Simulation summary

Compound & Space group & Theory & Result & lab value \\
\hline
Li2O6SiW & R3, no. 146 & DFT-PBEsol & total (electronic + ionic) dielectric constant 17.1 & - \\
O8PSc2V & I-4m2, no. 119 & DD-r2SCANH & calculated energy band gap 5.35 eV & ScV0.5P0.5O4 (alloy, I41/amd): band gap 3.46 eV (295 K, diffuse reflectance) \\
ordered In0.5Al1.5NP & Cmm2, no. 35 & BLYP & electronic density of states near the Fermi level (within about 0.2 eV) 0.092 states/eV per atom & - \\
Re3FePdNi3 intermetallic & P4mm, no. 99 & SevenNet-l3i5 (machine-learned potential) & single-crystal elastic constant C44 64.21 GPa; ν (Hill average) 0.395; longitudinal sound velocity v_l (polycrystalline) 5.192 km s⁻¹; transverse acoustic velocity v_T in polycrystalline form 2.160 km s⁻¹; Debye temperature from elastic wave velocities 307.8 K & - \\